Computed values

At the HSE06 level, CuGa2Ni3Zr2 (P3m1, trigonal) shows a calculated electronic band gap of 0.0 eV.
At the r2SCAN+D4 level, BaCaAu2 (P4/mmm) shows a calculated electronic band gap of 0.0 eV.
Experiment gives Au5Sn (R32) a = 5.092, c = 14.333 Å (diffraction). According to r2SCAN, zeta′-Au5Sn has an a-axis lattice constant of 5.156 Å and a c of 14.38 Å.
At the r2SCAN+SOC level, neutral V_{In} (site 3 of 3) in Al2In5Sb7 (P1, triclinic) (42-atom supercell, referenced to the pure elements) (remark: doubtful: it includes the strain energy of another functional's geometry) shows an E_f of 2.8 eV.
At the LDA level, neutral Zn_{i} in LaScZn2 (P4/mmm, tetragonal) (32-atom supercell, referenced to the pure elements) (remark: doubtful: it includes the strain energy of another functional's geometry) shows an E_f of 1.0 eV.
At the HSE06 level, neutral Cu_{i} in BeCl4Cu2 (I-42m, tetragonal) (35-atom supercell) shows a calculated largest gap near EF of 1.684 eV, a calculated energy gap between occupied and unoccupied states of 1.078 eV, a net spin magnetic moment per cell of 1 Bohr magnetons and a max. atomic spin moment ms of 0.147 Bohr magnetons.
According to r2SCAN, CCu4Se7Sn2Zn2 (Cm, monoclinic) (pair in the middle configuration) has an a-axis lattice constant of 23.87 Å, a b of 7.792 Å, a c of 7.830 Å and a shortest C–C distance of 5.523 Å.
According to MACE-MPA-0 (machine-learned potential), Al4Fe3Mn4Ti4V (P-43m, cubic) has a formation energy from the elements of -0.3 eV per atom.
According to r2SCAN, Pd_{Ge} in CoGeMn2 (F-43m, cubic) (on 1 of 8 sublattice sites) has a near-Fermi-level density of states (DOS, window half-width ≈ 0.4 eV) of 0.403 states/eV per atom, a spin polarisation near the Fermi level of 6.63 %, a net spin magnetic moment per cell of 68 Bohr magnetons and a max. atomic spin moment ms of 3.750 Bohr magnetons.
At the B3PW91 level, AlAs2Ga2Sb (Pm, monoclinic) shows a calculated largest gap near EF of 1.437 eV and a calculated energy gap between occupied and unoccupied states of 1.437 eV.
At the PBEsol level, the (100) surface of MoTa2 (C2/m, monoclinic) (12.0 Å thick film) (remark: doubtful) shows a near-Fermi-level density of states (DOS, window half-width ≈ 0.2 eV) of 1.145 states/eV per atom.
According to PBEsol, the (11-20) surface of BaCaGaIr (R3m, rhombohedral) (8.6 Å thick film) has a near-Fermi-level density of states (DOS, window half-width ≈ 0.2 eV) of 0.639 states/eV per atom.
According to r2SCAN+SOC, the (110) surface of Au2Nb2Rh (Immm, orthorhombic) (9.3 Å thick film) (remark: doubtful: it includes the strain energy of another functional's geometry) has a surface energy of 1.8 J m-2.
At the r2SCAN level, Bi_{Sb} in rock-salt CeSb (on 1 of 16 sublattice sites) (remark: doubtful: it includes the strain energy of another functional's geometry) shows a substitutional energy of 0.4 eV.
At the HSE06 level, the (010) surface of AsSc3Te2 (C2/c, monoclinic) (12.0 Å thick film) (remark: doubtful: it includes the strain energy of another functional's geometry) shows a surface energy of 1.1 J m-2.
According to r2SCAN+rVV10, a two-dimensional crystal of PtSe4Sn (C2/m, monoclinic) (2 monolayers) has an EA of 4.9 eV.
According to LDA, Al2Ga6P5Sb3 (R3m, rhombohedral) (remark: doubtful: it includes the strain energy of another functional's geometry) has a formation energy from the elements of -0.3 eV per atom.
At the HSE06 level, InAlPSb (P21/m) shows a near-Fermi-level density of states (DOS, window half-width ≈ 0.4 eV) of 0.236 states/eV per atom.
At the r2SCAN+rVV10 level, neutral Pb_{Se} (site 1 of 3) in Cd2Pb4Se5Te (P-3m1, trigonal) (36-atom supercell) shows a calculated energy gap between occupied and unoccupied states of 0.000 eV.
According to mBEEF, neutral V_{N} (next to 2 Al, 1 Ga and 1 In) in Al2Ga3In2N7 (Cm, monoclinic) (42-atom supercell) has a calculated largest gap near EF of 2.092 eV and a calculated energy gap between occupied and unoccupied states of 0.000 eV.
According to mBEEF, the (110) surface of AlFeHfPt (F-43m, cubic) (4.4 Å thick film) (remark: doubtful) has a spin polarisation near the Fermi level of -19.28 %.
According to TASK, a two-dimensional crystal of HfS4Sn (Pmc21, orthorhombic) (1 ML) has a VBM depth below vacuum of 7.1 eV.
According to PBEsol, AsIn6P5 (Pm, monoclinic) has a calculated largest gap near EF of 0.366 eV and a calculated energy gap between occupied and unoccupied states of 0.366 eV.
According to AK13, neutral V_{As} in Al3AsGaP3 (Pm, monoclinic) (32-atom supercell) has a max. atomic spin moment ms of 0.221 Bohr magnetons.
According to MS-PBEl, neutral H_{i} in InKO8W2 (P-3m1, trigonal) (36-atom supercell, referenced to the pure elements) (remark: doubtful: it includes the strain energy of another functional's geometry) has an E_f of 1.8 eV.
At the r2SCAN+D3(BJ)-ATM level, Sc_{W} (site 2 of 2) in Nb2S7TeW2 (P3m1, trigonal) (on 1 of 6 sublattice sites) shows a substitutional energy of -1.3 eV.
At the HSE06 level, the (11-20) surface of AuPd2InSn2 (P-3m1) (6.8 Å film) shows a work function φ of 4.4 eV.
According to vdW-DF3-opt2, neutral V_{Au} (next to 8 Au, 2 Hf and 4 Zr) in Au2HfZr (P4mm, tetragonal) (32-atom supercell) has a near-Fermi-level density of states (DOS, window half-width ≈ 0.4 eV) of 0.550 states/eV per atom.
At the HISS level, a two-dimensional crystal of BO3Sb shows an EA of 1.5 eV.
At the MACE-MPA-0 (machine-learned potential) level, Se3Ta2Te5 (Pm, monoclinic) shows a formation energy from the elements of -0.4 eV per atom.
According to r2SCAN, Sn_{In} (site 4 of 5) in GaIn5P2Sb4 (Pmm2, orthorhombic) (on 1 of 10 sublattice sites) (remark: doubtful) has a substitutional energy of 0.9 eV.
According to r2SCAN, K5Pd4Rb3S4Se4 (P1, triclinic) (remark: doubtful) has an average electron effective mass of 0.66 m₀.